| formula | symmetry | system | observed | theory | remark | result |
|---|---|---|---|---|---|---|
| rocksalt potassium fluoride | - | - | volume = 19.11 Å³/atom (diffraction) | PW91 | - | volume 19.8 Å³/atom |
| Hf3Al3C5 | #194 | pressure: 4 GPa | - | DFT (PBE) | - | lattice constant a 3.309 Å; c 27.28 Å; ρ 8.684 g/cc; average nearest-neighbour interatomic distance 2.121 Å; minimum distance from C to its nearest neighbors 1.911 Å; distance from carbon to the furthest atom in its first coordination sphere 2.340 Å |
| BaCo2HfO6 | #167 | - | - | PBE+U | - | formation enthalpy -2.42 eV atom⁻¹ |
| CoNiCu2 | #25 | uniaxially strained by -1% along [100] | - | DFT (PBE) | - | lattice constant a 2.489 Å; b 3.580 Å; c 10.16 Å; ρ 8.975 g/cc; average nearest-neighbour interatomic distance 2.469 Å; minimum distance from Cu to its nearest neighbors 2.489 Å |
| BaPb3 | R-3m | +1.5% shear strain between [0001] and [11-20] | - | r2SCAN meta-GGA | - | electronic density of states near the Fermi level (within about 0.4 eV) 0.479 states/eV per atom; E_strained − E_unstrained 0.449 meV atom⁻¹; shear stress 0.280 GPa |
| HfV2IrO8 | C2/m | - | - | RPBE | doubtful: it includes the strain energy of another functional's geometry | formation enthalpy -2.04 eV atom⁻¹ |
| ordered Ta0.5Nb0.5Al3 | #12 | pressure: 4 GPa | - | DFT (PBEsol) | - | electronic density of states near the Fermi level (within about 0.2 eV) 0.130 states/eV per atom |
| ordered Hg0.125Cd0.875S0.75Te0.25 | #156 | (0001) in-plane biaxial strain of +2% | - | DFT (PBEsol) | - | strain perpendicular to the (0001) plane -1.721 % |
| CaZn3O4 | Amm2 | - | - | DFT (PBE) | without LO-TO splitting | maximum zone-center phonon frequency (no LO-TO splitting) 562 cm-1 |
| Ag2S | Fm-3m | at 4 GPa | Ag2S (P21/c) at ambient pressure: volume = 18.90 Å³/atom (diffraction) | PET-MAD-S 1.6 (machine-learned potential) | - | volume 18.8 Å³/atom |
| MgAg3 | P63/mmc | - | - | DFT (PBEsol) | without LO-TO splitting | maximum zone-center phonon frequency (no LO-TO splitting) 238 cm-1 |
| LiZnF3 | #63 | pressure: 16 GPa | - | DFT (PBE) | - | lattice constant a 2.791 Å; b 9.099 Å; c 7.142 Å; ρ 4.736 g/cc; average nearest-neighbour interatomic distance 1.975 Å |